Calculated properties

r2SCAN run on Ho3OsO7 (C2221) finished: heat of formation = -3.10 eV/atom
r2SCAN run on Mn3Cu2As3 (I4/mmm), (101) surface finished: surface energy = 0.95 J m-2
r2SCAN run on MgAl2SiP4 (Cm, monoclinic) finished: static dielectric constant ε_0 = 9.8
r²SCAN+U run on BiMnTiO5 (Pbam) finished: shear modulus of elasticity = 68 GPa, elastic modulus (E) = 173 GPa
r2SCAN run on BaGaAlO4 (P63, hexagonal) finished: mean atomic volume = 15.3 A^3/atom
r2SCAN run on Mg3WN4(120) slab (Pmn21, orthorhombic) finished: surface energy = 1.34 J m-2
HSE06 run on GaN (Pm-3n) finished: calculated lowest direct bandgap = 2.80 eV [expt.: GaN (hexagonal, P63mc): band gap = 3.5 eV (0 K)]
r2SCAN run on Cs5Co9CuAs10 (P-1, triclinic) finished: magnetization M = 0.00 μB/atom
r2SCAN run on Ga3AlO6 (R-3) finished: bulk modulus = 240 GPa
strained cells' stresses (r²SCAN) run on Co4Ge3Sb6Te3 (R-3, rhombohedral), temperature: 300, bands: hse06, carriers: electrons, doping: 19 finished: AMSET input longitudinal modulus = 175 GPa
r2SCAN run on AlTi4N5 (P3m1, trigonal) finished: mean atomic volume = 9.8 A^3/atom
r2SCAN run on LiCaO (P42/mmc, tetragonal) finished: maximum local magnetic moment = 0.10 μB, saturation magnetisation μ_0M_s = 0.22 T, absolute value of the spin polarization at E_F = 49 %
anisotropic Eliashberg theory in r²SCAN run on Zr (R-3m), spin-orbit: if heavy finished: anisotropic Eliashberg T_c (r2SCAN, with any spin-orbit correction) = 10.2 K
PBEsol run on CaTi2NbIn2 (P4/mmm, tetragonal) finished: calculated energy band gap = 0.00 eV
r²SCAN+D4 run on NbSI3 (Pna21, orthorhombic) finished: heat of formation = -0.58 eV/atom
r2SCAN run on LaAlN2 (Pna21, orthorhombic) finished: static dielectric constant ε_0 = 19.2
r2SCAN run on beta-LiPb (Pm-3m, cubic) finished: bulk modulus = 35 GPa
Boltzmann equation in r²SCAN run on Hg2Be9Te9 (P3m1), temperature: 300 finished: Tr(κ_L)/3 at room temperature from DFT (r2SCAN) and the Boltzmann transport equation = 12.73 W/m·K, mean fractional phonon linewidth ⟨Γ/ω⟩ at room temperature from r²SCAN = 0.5 %, coherence fraction κ_C/(κ_P + κ_C) at room temperature from r2SCAN BTE calculations = 1.27 %
r2SCAN run on TiMo2C2(10-12) slab (P-3m1, trigonal) finished: surface energy = 2.36 J m-2
Boltzmann equation in r²SCAN+rVV10 run on RbInAs4 (C2, monoclinic), temperature: 300 finished: Tr(κ_L)/3 at room temperature from DFT (r2SCAN) and the Boltzmann transport equation = 1.29 W/m·K, worst-direction phonon thermal conductivity k_ph at room temperature (Boltzmann transport, r2SCAN) = 0.49 W/m·K, ratio of maximum to minimum directional lattice thermal conductivity at room temperature from the Boltzmann transport equation with the r2SCAN functional = 4.23, r2SCAN BTE mode-averaged phonon linewidth normalized by frequency at room temperature = 2.00 %, coherence fraction κ_C/(κ_P + κ_C) at room temperature from r2SCAN BTE calculations = 4.00 %
HSE06 run on NOF3 (R3m, rhombohedral) finished: calculated lowest direct bandgap = 7.90 eV
r²SCAN, for the best-conducting or the mean polarisation run on TeSe (P4/nmm, tetragonal), wavelength: 633, thickness: 10 finished: lowest plasmon energy (best-conducting or mean polarization) = 3.79 eV
r2SCAN run on Cs4TiO4(100) slab (P-1, triclinic) finished: surface energy = 0.28 J m-2
Meep, on r²SCAN+U with the gap of HSE06 run on CuMg9O10 (C2/m, monoclinic) finished: 365 nm extinction ratio as a wire-grid polarizer = 0.0 dB, WGP transmittance at 365 nm = 96 %
r2SCAN run on ZrNb2SnH6(109) slab (I4/mmm, tetragonal) finished: surface energy = 0.94 J m-2
Allen and Dynes's formula (on r²SCAN's linear response, with PBEsol's spin-orbit correction) run on PdBi2 (Fm-3m, cubic), spin-orbit: if heavy finished: r2SCAN-based isotropic Migdal–Eliashberg critical temperature corrected for spin-orbit interaction where applicable = 0.3 K, anisotropic Eliashberg T_c (r2SCAN, with any spin-orbit correction) = 0.3 K, r2SCAN superconducting coherence length in the clean limit, including any spin-orbit correction = 2280 nm
r2SCAN run on TiW3(10-11) slab (R-3m, rhombohedral) finished: surface energy = 3.34 J m-2
r2SCAN run on MnCo2 (P-3m1, trigonal) finished: calculated energy band gap = 0.00 eV
TASK run on GaSi2P (R3m, rhombohedral) finished: TASK-calculated energy separation between the lowest direct gap and the fundamental gap = 0.58 eV
r2SCAN run on MgCu2-type YNi2 finished: mean atomic volume = 15.1 A^3/atom [expt.: volume = 15.36 Å³/atom (diffraction)]
r²SCAN, from the optical spectrum run on Sn3SbO8 (Immm) finished: Drude plasma frequency = 2.85 eV
r2SCAN run on full-Heusler Ru2TiGe finished: heat of formation = -0.76 eV/atom